Y₄CF₆ (space group P4₂/nmc) was studied in r²SCAN, where its formation enthalpy equals -3.28 eV per atom. KNb₂Se₄ (space group Pmm2) was studied in r2SCAN+rVV10, where its formation enthalpy equals -1.21 eV per atom. Within r²SCAN, TiVO₄ (space group Pmn2₁) is found to have a formation enthalpy of -2.96 eV per atom. Within r2SCAN+rVV10, TlAuThTe3 (space group Cmcm) is found to have a formation enthalpy of -0.87 eV per atom. AlSiP₃ (space group Pnma) was studied in PBE, where its formation enthalpy equals -0.34 eV per atom. Rb₂UHfSe₆ (space group Fm-3m) (non-spin-polarized) was studied in r2SCAN+rVV10, where its formation enthalpy equals -1.35 eV per atom. Within r²SCAN, HoPd₂Si₂ (space group I4/mmm) is found to have a formation enthalpy of -0.97 eV per atom. CdGa₂GeAs₄ (space group I-42m) was studied in r2SCAN+rVV10, where its formation enthalpy equals -0.28 eV per atom. W₆OsGa (space group Pm-3) was studied in r²SCAN, where its formation enthalpy equals 0.09 eV per atom. Within r²SCAN, Ni2PtO4 (space group Cmmm) is found to have a formation enthalpy of -0.90 eV per atom. Within PBE, ScMn₆Ge₆ (space group P6/mmm) is found to have a formation enthalpy of -0.30 eV per atom. Within r2SCAN+U, LiNiO₂ (space group Pmmn) is found to have a formation enthalpy of -1.50 eV per atom. In experiments on LiNiO2 (R-3m), the formation enthalpy is -593.2 kJ/mol (powder, 298 K, high-temperature oxide melt drop solution calorimetry). Within r2SCAN+rVV10, Pb₂InBr₅ (space group I4/mcm) is found to have a formation enthalpy of -0.98 eV per atom. Within r2SCAN+U, CdNiTc₂O₆ (space group Pc) is found to have a formation enthalpy of -1.53 eV per atom. SrZnHf2O6 (space group R3) was studied in HSEsol, where its formation enthalpy equals -3.10 eV per atom. Within PBE, LiLaTe2 (space group Pnma) is found to have a formation enthalpy of -1.38 eV per atom. AlBSO6 (space group P1) was studied in HSE06, where its formation enthalpy equals -2.12 eV per atom. Within rev-vdW-DF2, IrSeI (space group P4₂/mmc) is found to have a formation enthalpy of -0.11 eV per atom. CsSbClF3 (space group I-42m) was studied in r2SCAN+rVV10, where its formation enthalpy equals -2.50 eV per atom. Within r2SCAN+rVV10, Ca₃Y₄Te₅Br₈ (space group C2/m) is found to have a formation enthalpy of -1.98 eV per atom. Within r²SCAN, C40 VSi₂ is found to have a formation enthalpy of -0.47 eV per atom. In experiments on it, the formation enthalpy is -122 kJ/mol (298 K, Knudsen effusion mass spectrometry). Within r²SCAN, ordered ZnTe₀.₈S₀.₂ (space group R3m) is found to have a formation enthalpy of -0.60 eV per atom. Ca₂MnNiSi₂ (space group P4/nmm) was studied in r²SCAN, where its formation enthalpy equals -0.55 eV per atom. PtSBr (space group C2/m) was studied in r2SCAN+rVV10, where its formation enthalpy equals -0.33 eV per atom. Within r2SCAN+rVV10, Ac₂S₃ (space group P-3m1) is found to have a formation enthalpy of -2.50 eV per atom. Within r²SCAN, SrOs₂O₆ (space group C2/m) is found to have a formation enthalpy of -1.67 eV per atom. Na₂LiPd₃ (space group P6₃/mmc) was studied in r²SCAN, where its formation enthalpy equals -0.25 eV per atom. Al₂Si₃O₈(OH)₂·H₂O (space group P1) was studied in r2SCAN+rVV10, where its formation enthalpy equals -2.51 eV per atom. Within r²SCAN, La6OsCd2 (space group Immm) is found to have a formation enthalpy of -0.23 eV per atom. Within PBE, NaBaInP2 (space group Cmc21) is found to have a formation enthalpy of -0.68 eV per atom. Li4Ga3H12(BH4) (space group P1) was studied in r²SCAN, where its formation enthalpy equals -0.19 eV per atom. Na₂PtS₂ (space group Cmc2₁) was studied in HSEsol, where its formation enthalpy equals -1.02 eV per atom.